revPBE run on SnSi5Ge6 (space group Pmm2) (remark: doubtful: the gap is so narrow that the bands may be inverted) finished: directional harmonic mean hole mass ⟨1/mh*⟩⁻¹ = 0.151 mₑ
PBEsol run on CdSrAsBr (space group Pmm2) finished: calculated density = 4.949 g/cc, average nearest-neighbor distance = 2.830 angstrom, length of lattice vector a = 4.522 angstrom, b lattice parameter = 6.046 angstrom, c-axis lattice parameter = 4.355 angstrom, average Br-site bond length (4 nearest neighbors) = 3.139 angstrom
PBE run on ilmenite-type NbLiO3 (space group R-3) finished: calculated density = 4.288 g/cc, average nearest-neighbor distance = 1.947 angstrom, length of lattice vector a = 5.243 angstrom, c-axis lattice parameter = 14.43 angstrom, minimum nearest-neighbour distance for Nb = 1.893 angstrom; vs experiment: a = 5.212, c = 14.356 Å (diffraction); NbLiO3 (trigonal, R3c): density 4.64 g/cm³ (X-ray density)
MACE-MPA-0 (machine-learned potential) run on H2MnO2, two-dimensional (2D) nanosheet, biaxial strain ε∥ = +1% finished: lowest optical-branch frequency at the BZ center (negative for an imaginary mode) = 232.2 cm^-1